Simulation summary

Cl6TeTl2 (Fm-3m) (-2% uniaxial strain along [001]) was studied in PET-MAD-S 1.6 (machine-learned potential), where its E_strained − E_unstrained equals 0.598 meV per atom and its uniaxial stress (+ tensile, − compressive) equals -0.313 GPa.

Within r2SCAN meta-GGA, alpha-MoB2 (P6/mmm) (remark: doubtful: differences from other cells or methods may come from unequal k-meshes, smearings or other settings; without LO-TO splitting) is found to have a highest optical phonon frequency at Γ of 847 cm^-1.

A nanosheet of AsSSbTe2 (+3% biaxial strain in its plane) was studied in HSE06@PBE (remark: doubtful), where its electron affinity (EA) equals 4.9 eV.

β-caesium lead iodide was studied in DFT (PBEsol), where its volume equals 47 Å³ per atom. Measurements on CsPbI3 (Pnma) find a volume of 47.46 Å³/atom (295 K, diffraction).